DFT results

We ran MACE-MPA-0 (machine-learned potential) on TaMoW2 (space group P4/mmm) and found that its E_f is -0.08 eV atom⁻¹.

We ran GGA-PBE on cubic ordered Ta0.5Nb0.5Al (space group Fm-3m, No. 225) and found that its DOS near E_F (about ±0.2 eV) is 1.054 states/eV per atom and its Fermi velocity averaged over the Fermi surface is 3.968 10⁵ m/s.

We ran GGA-PBEsol on cubic perovskite lithium barium fluoride (uniaxial [001] strain of +3%) (remark: without LO-TO splitting) and found that its maximum zone-center phonon frequency (no LO-TO splitting) is 413 cm-1.

We ran vdW-DF-cx on MgAl2GeN4 (space group I-4) and found that its effective mass of electrons is 0.26 m0.

When rhombohedral AlInO3 (space group R3m, No. 160) (-1.5% (0001) biaxial strain) is calculated with GGA-PBEsol (remark: without LO-TO splitting), the maximum zone-center phonon frequency (no LO-TO splitting) is 649 cm-1.

When body-centered tetragonal indium (at 1 GPa) is calculated with r2SCAN meta-GGA, the atomic volume is 25.7 Å^3/atom. Experimentally, In (I4/mmm) at ambient pressure has a volume of 26.14 Å³/atom (diffraction).

When CaAl2Si2-type Mg2BaAs2 (space group P-3m1, No. 164) is calculated with DFT-LDA, the elastic stiffness coefficient c33 is 97.63 GPa, the elastic stiffness coefficient c44 is 43.52 GPa, the Poisson's ratio (Voigt–Reuss–Hill average) is 0.215, the longitudinal sound speed in the polycrystalline material is 4.847 km/s, the transverse sound velocity v_t of the polycrystalline aggregate is 2.922 km/s and the Debye characteristic temperature from elastic data is 325.9 K.

We ran GLLB-SC on rhombohedral ZnK4As2 (space group R-3m, No. 166) ((0001) biaxial strain, ε_∥ = +2%, ε_⊥ = 0) and found that its computed smallest direct gap is 2.707 eV.

When TiP-type zirconium monoarsenide (space group P6_3/mmc, No. 194) (+2.4% (0001) biaxial strain) is calculated with MACE-MPA-0 (machine-learned potential), the strain energy per atom is 11.22 meV per atom and the mean biaxial stress (tension positive) is 3.521 GPa.

When B3 magnesium sulfide is calculated with GGA-PBEsol, the κ_l,avg (300 K) is 32.93 W/(m·K) and the mean phonon thermal conductivity κ_ph at 300 K, excluding phonon-isotope scattering is 34.32 W/(m·K).

When tetragonal lead titanate (space group P4mm, No. 99) (at 4 GPa) is calculated with GGA-PBEsol, the Debye characteristic temperature from elastic data is 421.4 K. As measured, PbTiO3 (P4mm) at ambient pressure has a Debye temperature of 337 K (polycrystal, calorimetric, specific heat).

When B3 aluminum phosphide (-0.8% (110) biaxial strain) is calculated with GGA-PBE, the computed VBM–CBM gap is 1.49 eV. When unstrained AlP (zincblende, F-43m) is measured, the band gap is 2.52 eV (300 K, indirect).

When tetragonal NiZr2 (space group I4/mcm, No. 140) is calculated with EAM (force field), the atomic volume is 17.8 Å^3/atom. In the lab, it shows a volume of 18.32 Å³/atom (diffraction).

When body-centered cubic molybdenum (uniaxial [111] strain of +3%) is calculated with GGA-PBEsol, the ρ_ph(300 K) in the ab plane is 5.586 uOhm cm, the c-axis electron-phonon resistivity at 300 K is 5.572 uOhm cm, the electron-phonon coupling parameter is 0.441 and the electronic mean free path ℓ at 300 K is 12.23 nm. In experiments on Mo (bcc, Im-3m), the electron–phonon coupling constant is 0.41 (by McMillan's formula, Coulomb pseudopotential taken as 0.13). In experiments on unstrained Mo (Im-3m), the resistivity is 5.17 μΩ cm (273 K). In experiments on unstrained Mo (bcc, Im-3m), the resistivity is 5.4 μΩ cm (ideal (bulk) value).

We ran GGA-PBEsol on WMo3 (space group P4/mmm) and found that its ρ_ph(300 K) in the ab plane is 5.444 uOhm cm, its c-axis electron-phonon resistivity at 300 K is 5.457 uOhm cm, its electron-phonon coupling parameter is 0.381 and its electronic mean free path ℓ at 300 K is 13.54 nm.

We ran r2SCAN meta-GGA on hexagonal Ag2TaTi (space group P-6m2, No. 187) and found that its direction-averaged Drude plasma frequency is 4.457 eV, its in-plane Drude plasma frequency is 4.657 eV, its ω_p ∥ c is 4.025 eV, its direction-averaged ρλ is 11.77 10⁻¹⁶ Ω m², its resistivity–mean free path product in the basal plane is 10.78 10⁻¹⁶ Ω m² and its out-of-plane (c-axis) ρλ product is 14.38 10⁻¹⁶ Ω m².

When hexagonal WC (space group P-6m2) is calculated with GGA-PBEsol, the DOS near E_F (about ±0.4 eV) is 0.151 states/eV per atom, the direction-averaged Drude plasma frequency is 3.313 eV, the in-plane Drude plasma frequency is 3.349 eV, the ω_p ∥ c is 3.241 eV, the direction-averaged ρλ is 24.80 10⁻¹⁶ Ω m² and the resistivity–mean free path product in the basal plane is 23.51 10⁻¹⁶ Ω m².

When LiRuAl2 (space group Fm-3m) is calculated with DFT-LDA, the bulk modulus K is 139 GPa.

We ran HSE06@PBE on rocksalt rubidium bromide and found that its computed VBM–CBM gap is 5.47 eV. In the lab, it shows a band gap of 7.2 eV.

When tetragonal LiKTe (space group P4/nmm, No. 129) is calculated with PET-OMAD-S (machine-learned potential), the E_f is -1.08 eV atom⁻¹.

When tetragonal ordered ZnS0.5Se0.5 (space group P-4m2, No. 115) (-3% (001) biaxial strain) is calculated with r2SCANh, the computed smallest direct gap is 2.895 eV.

When cubic perovskite potassium tantalate (-1% (001) biaxial strain) is calculated with PW91, the computed smallest direct gap is 2.776 eV. In the lab, unstrained KTaO3 (Pm-3m) shows a smallest direct gap of 4.15 eV (295 K, spectroscopic ellipsometry).

When rhombohedral magnesium metasilicate (space group R-3c, No. 167) is calculated with GGA-PBEsol, the mass density is 3.194 g/cm^3, the avg. NN distance r_NN is 1.691 Å, the unit-cell parameter a is 4.998 Å, the lattice parameter c is 14.48 Å and the Si-site bond length averaged over the 3 nearest neighbours is 1.592 Å. When MgSiO3 (enstatite, orthorhombic, Pbca) is measured, the density is 3.2 g/cm³.

We ran r2SCAN meta-GGA on YSc2GaN4 (space group Cmmm) and found that its atomic volume is 11.8 Å^3/atom.

We ran GFN1-xTB (tight binding) on tetragonal ordered In0.5Al0.5P (space group P-4m2, No. 115) (uniaxial [110] strain of -1.6%) and found that its strain energy per atom is 1.057 meV per atom and its σ (uniaxial, tension positive) is -0.880 GPa.

We ran r2SCAN meta-GGA on cubic diamond (carbon) (-1.6% (001) biaxial strain) and found that its effective mass of electrons is 0.38 m0. As measured, unstrained C (diamond, Fd-3m) has an electron mass of 0.386 m_e (single crystal, conductivity, time-resolved cyclotron resonance).

We ran PET-OMAD-S (machine-learned potential) on L12 In3Sc and found that its Hill shear modulus is 26.52 GPa, its aggregate Young's modulus Y (VRH) is 69.77 GPa, its elastic stiffness coefficient c11 is 95.53 GPa, its elastic stiffness coefficient c12 is 46.62 GPa, its elastic stiffness coefficient c44 is 28.00 GPa and its Poisson's ratio (Voigt–Reuss–Hill average) is 0.315.

When RhAl3 (space group Pm-3m) is calculated with GGA-PBEsol (remark: without LO-TO splitting), the maximum zone-center phonon frequency (no LO-TO splitting) is 370 cm-1.

We ran GGA-PBEsol on tetragonal SiTiN2 (space group P4/nmm, No. 129) and found that its E_f is -1.00 eV atom⁻¹.

When B1 calcium sulfide (at 2 GPa) is calculated with DFT-LDA, the mean clamped-ion dielectric constant is 5.490, the direction-averaged n(0) is 2.343 and the Δn (n_e − n_o) is 0.000.

When cubic ordered AlSb0.25As0.75 (space group P-43m, No. 215) is calculated with GGA-PBEsol, the atomic volume is 24.4 Å^3/atom.

We ran GGA-PBEsol on magnesite (MgCO3) (space group R-3c) (-1% biaxial strain in the (0001) plane) and found that its harmonic average of the effective mass of holes over crystal directions is 2.961 m0, its strain energy per atom is 1.895 meV per atom and its mean biaxial stress (tension positive) is -2.946 GPa.